{"formula": "rutile RuO2(100) covered by cubic HfO2(110) (distorted by relaxation)", "xc": "r²SCAN+rVV10", "remark": "it rests on a soft mode; an idealized interface; this method failed its lab check", "relaxed-ion inverse interface capacitance [m²/F]": 2.3, "added EOT (electronic + ionic response) [Å]": 0.8}
{"formula": "hexagonal Re(10-10) on top of cubic BaO(100)", "xc": "r²SCAN+rVV10 with HSE06 band edges", "remark": "this method failed a lab check: a barrier's change between two metals on one substrate", "electron barrier height [eV]": 0.08, "hole barrier height [eV]": 3.15}
{"formula": "K0.5Ag0.5Ta0.75Nb0.25O3/PbTiO3 interface on a (001) SrTiO3 substrate", "xc": "a dielectric-dependent hybrid + spin-orbit coupling", "VBO (first layer − the second layer) [eV]": -0.776, "computed energy gap of the first layer [eV]": 3.162, "computed energy gap of the second layer [eV]": 2.410}
{"formula": "I4/mmm WSi2(110) on P63/mmc Na3As(0001)", "xc": "r²SCAN+rVV10 with HSE06 band edges", "remark": "this method failed a lab check: a barrier's change between two metals on one substrate", "electron barrier height [eV]": -0.22, "hole barrier height [eV]": 0.94}
{"formula": "VNi2Ga on 4H-SiC(0001)", "xc": "r²SCAN with HSE06 band edges", "remark": "this method failed its lab check", "electron barrier height [eV]": 0.79, "hole barrier height [eV]": 2.35}
{"formula": "C2/m TaAs2(20-1) on Fm-3m NiSi2(111)", "xc": "r²SCAN+rVV10", "W_sep [J/m²]": 1.59, "shortest nearest-neighbour distance across the interface [Å]": 2.37, "contact potential across the interface [eV]": 0.77}
{"formula": "Hg0.4375Zn0.5625Se/GaAs0.5625Sb0.4375 on AlAs0.625Sb0.375(110)", "xc": "HSE06 + spin-orbit coupling", "VBO (first layer − the second layer) [eV]": -0.863, "computed energy gap of the first layer [eV]": 0.994, "computed energy gap of the second layer [eV]": 0.742}
{"formula": "F-43m AlSb(110) on F-43m InP(110)", "xc": "r²SCAN+rVV10 with HSE06 band edges", "remark": "this method missed its lab check", "CBO (film − the substrate) [eV]": 0.91}
{"formula": "I-42d CuAlS2(110) on Fd-3m Si(110), fit 2", "xc": "r²SCAN+rVV10 with dielectric-dependent hybrid r²SCAN band edges", "remark": "not checked against measurements", "VBO (film − the substrate) [eV]": -1.34, "CBO (film − the substrate) [eV]": 0.98}
{"formula": "PdZn on GaN(0001)", "xc": "r²SCAN with HSE06 band edges", "remark": "this method failed its lab check", "electron barrier height [eV]": 1.41, "hole barrier height [eV]": 1.74}
{"formula": "cubic PbTe (lead monotelluride)", "sg": "Fm-3m", "measured": "band gap = 0.32 eV (rock salt, 300 K, earlier experiment)", "xc": "dielectric-dependent hybrid r²SCAN", "computed band gap with SOC [eV]": 0.43}
{"formula": "a-Ga0.7Ba0.3O1.35 in contact with GaN", "xc": "r2SCAN meta-GGA", "remark": "a learned potential made the glass", "density ρ of the insulating film [g/cc]": 4.958, "electronic dielectric constant of the gate insulator": 3.205}
{"formula": "TiN(001)/MoSi-terminated Mo3Si(001)", "xc": "r²SCAN+rVV10", "W_sep [J/m²]": 2.29, "work of adhesion (lesser of the work of separation and twice the metal surface energy) [J/m²]": 2.29, "Young's contact angle [degrees]": 73, "interfacial separation [Å]": 2.05}
{"formula": "ZnO(0001) with a WSi2 overlayer", "xc": "r²SCAN with HSE06 band edges", "remark": "this method failed its lab check", "electron barrier height [eV]": -0.30, "hole barrier height [eV]": 2.80}
{"formula": "AlAs1−xSbx (x = 0.5)/InxAl1−xAs (x = 0.375) interface on a (001) InP substrate", "xc": "HSE06 + spin-orbit coupling", "CBO (second layer − the first layer) [eV]": -0.234, "VBO (first layer − the second layer) [eV]": 0.279, "computed energy gap of the first layer [eV]": 1.566, "computed energy gap of the second layer [eV]": 1.611}
{"formula": "cubic NiAl(110) covered by perovskite LaLuO3(100)", "xc": "r²SCAN+rVV10", "remark": "an idealized interface; this method failed its lab check", "inverse interface capacitance (electronic response only) [m²/F]": 0.7, "EOT increase with ions held fixed [Å]": 0.2}
{"formula": "P21/m ZrTe3(001) on P63/mmc Lu(10-10)", "xc": "r²SCAN+rVV10", "W_sep [J/m²]": 2.13, "shortest nearest-neighbour distance across the interface [Å]": 2.87, "contact potential across the interface [eV]": 1.44}
{"formula": "crystalline NbVN2 on amorphous ZrO2 with 2 O/nm² between them", "xc": "r2SCAN meta-GGA", "remark": "a learned potential made the glass", "vacuum work function of the electrode cleaved from the insulator [eV]": 4.659, "work of adhesion Wad for rigid separation [J/m²]": 3.547}
{"formula": "crystalline Cr3Ni/a-Al2O3 interface, interfacial oxygen 7 nm⁻²", "xc": "r²SCAN with HSE06 band edges", "remark": "a learned potential made the glass; doubtful", "hole barrier height [eV]": 3.799}
{"formula": "β-AlInxGa1−xO3 (x = 0.25)/β-Ga2O3 interface on a (010) β-AlIn0.25Ga0.75O3 substrate", "xc": "a dielectric-dependent hybrid + spin-orbit coupling", "CBO (second layer − the first layer) [eV]": -0.622, "computed energy gap of the first layer [eV]": 5.796, "computed energy gap of the second layer [eV]": 5.113}
{"formula": "ferroelectric orthorhombic HfO2(100)/tetragonal Sr4As2O(001) junction", "xc": "r²SCAN+rVV10 with HSE06 band edges", "VBO (film − the substrate) [eV]": -3.60, "CBO (film − the substrate) [eV]": 0.69}
{"formula": "cubic RbAu(110)/orthorhombic BaMgF4(010) junction", "xc": "r²SCAN+rVV10 with HSE06 band edges", "VBO (film − the substrate) [eV]": 6.51, "CBO (film − the substrate) [eV]": -2.77}
{"formula": "tetragonal TiSb2(112) covered by 1T-PtTe2(0001)", "xc": "r²SCAN+rVV10", "W_sep [J/m²]": 0.75, "shortest nearest-neighbour distance across the interface [Å]": 2.82, "contact potential across the interface [eV]": 0.00}
{"formula": "Cd0.8125Mg0.1875S0.375Se0.625/ZnxCd1−xSe (x = 0.375) interface on a (110) ZnTe substrate", "xc": "HSE06 + spin-orbit coupling", "CBO (second layer − the first layer) [eV]": -0.095, "VBO (first layer − the second layer) [eV]": -0.299, "computed energy gap of the first layer [eV]": 1.815, "computed energy gap of the second layer [eV]": 1.422}
{"formula": "L10 MnPt(110) on top of trigonal Se(10-10)", "xc": "r²SCAN+rVV10 with HSE06 band edges", "remark": "this method failed a lab check: a barrier's change between two metals on one substrate", "electron barrier height [eV]": 1.01, "hole barrier height [eV]": 0.57}
{"formula": "crystalline WAlC2/a-Al2O3 interface, interfacial oxygen 4.5 nm⁻²", "xc": "r2SCAN meta-GGA", "remark": "a learned potential made the glass; this method failed its lab check", "effective work function [eV]": 4.054}
{"formula": "Ni3Sb on GaN(000-1)", "xc": "r²SCAN with HSE06 band edges", "remark": "this method failed its lab check", "electron barrier height [eV]": 1.61, "hole barrier height [eV]": 1.54}
{"formula": "SiGe(110) with a TiP overlayer", "xc": "r²SCAN with HSE06 band edges", "remark": "this method failed its lab check", "electron barrier height [eV]": 0.68, "hole barrier height [eV]": 0.36}
{"formula": "tetragonal LaOBr(001) covered by cubic TiC(100)", "xc": "r²SCAN+rVV10", "shortest nearest-neighbour distance across the interface [Å]": 3.02, "potential step due to the interface dipole [eV]": 0.61}
{"formula": "P4mm BaTiO3(100) on P63/mmc CuAlO2(10-10)", "xc": "r²SCAN+rVV10", "W_sep [J/m²]": 1.00, "shortest nearest-neighbour distance across the interface [Å]": 1.92, "potential step due to the interface dipole [eV]": -0.57}
{"formula": "orthorhombic Sn2S3(001) covered by orthorhombic MoO3(100)", "xc": "r²SCAN+rVV10", "W_sep [J/m²]": 0.24, "shortest nearest-neighbour distance across the interface [Å]": 2.79, "potential step due to the interface dipole [eV]": 1.57}
{"formula": "rhombohedral RbSmO2(10-14) covered by Ruddlesden-Popper Ba2ZrS4(110)", "xc": "r²SCAN+rVV10", "W_sep [J/m²]": 0.82, "shortest nearest-neighbour distance across the interface [Å]": 1.95, "potential step due to the interface dipole [eV]": 2.56}